Relaxed structures from a DFT study of HfS2 (P-3m1) with P on 2.08% of the S sites (6.2×10²⁰ cm⁻³); bulk layered crystal, periodic array of neutral dopants, at the undoped r2SCAN+rVV10 lattice

They can include metastable forms, forms that only their symmetry keeps from distorting, and reference structures, such as a clean host or a free molecule. Many lattices were held, and may come from another functional.

A doped cell (24 Hf, 1 P and 47 S atoms, net moment 1 μB), relaxed in r2SCAN+rVV10 on the undoped crystal's lattice:
72
Lattice="0 0 11.7602 0 12.5762 0 -10.8913 -6.2881 0" pbc="T T T"
Hf -9.055 -3.131 0.02
Hf -10.89 0.005 0.013
Hf -3.633 -0.003 0.01
Hf -5.449 3.143 0
Hf -1.837 3.158 0.019
Hf -7.257 6.286 0.011
Hf 0.001 12.554 0.018
S -9.066 -1.024 1.442
S -5.446 -1.049 1.434
S -10.89 2.1 1.434
S -7.261 2.096 1.431
S -3.654 2.091 1.442
S -9.06 5.222 1.441
S -5.445 5.239 1.436
S -1.824 5.265 1.441
S -7.237 8.38 1.442
S -3.629 8.384 1.431
S -1.83 11.51 1.44
P 0 2.097 1.475
S -9.083 -5.234 4.433
S -7.262 -2.095 4.444
S -3.632 -2.096 4.442
S -9.077 1.05 4.441
S -5.449 1.051 4.441
S -1.81 1.053 4.434
S -7.262 4.193 4.441
S -3.631 4.194 4.444
S 0 4.185 4.433
S -5.445 7.339 4.441
S -1.818 7.338 4.441
S -0.001 10.483 4.445
Hf -9.076 -3.142 5.878
Hf -5.447 -3.144 5.875
Hf -7.263 0.002 5.875
Hf -3.635 0 5.869
Hf 0 0.001 5.878
Hf -9.077 3.146 5.875
Hf -5.447 3.146 5.875
Hf -1.817 3.146 5.877
Hf -7.259 6.289 5.868
Hf -3.631 6.29 5.875
Hf -0.002 6.291 5.868
Hf -1.817 9.433 5.875
S -7.264 -4.194 7.307
S -9.082 -1.047 7.306
S -5.446 -1.046 7.306
S -1.818 -1.042 7.305
S -7.262 2.098 7.308
S -3.629 2.095 7.306
S -0.001 2.098 7.31
S -9.074 5.246 7.306
S -5.448 5.243 7.306
S -1.812 5.241 7.306
S -3.632 8.385 7.308
S -0.001 8.383 7.305
S -7.243 -2.087 10.326
S -3.625 -2.091 10.323
S -9.077 1.042 10.324
S -5.438 1.051 10.324
S -7.265 4.199 10.324
S -3.647 4.202 10.328
S -5.453 7.338 10.323
S -1.814 7.328 10.324
S 0.001 10.462 10.325
S -9.09 -5.23 10.354
S -1.8 1.058 10.354
S 0 4.177 10.355
Hf -7.258 0.004 11.755
Hf -9.074 3.143 11.755
Hf -3.633 6.293 11.756
Hf -5.444 9.431 11.757
Hf -1.817 9.43 11.754
